Na3CaMg3AlF14 (R-3m): theory against experiment

Volume
- calculated, r²SCAN: 11.77 Å³/atom
- lab: 11.84 Å³/atom (diffraction)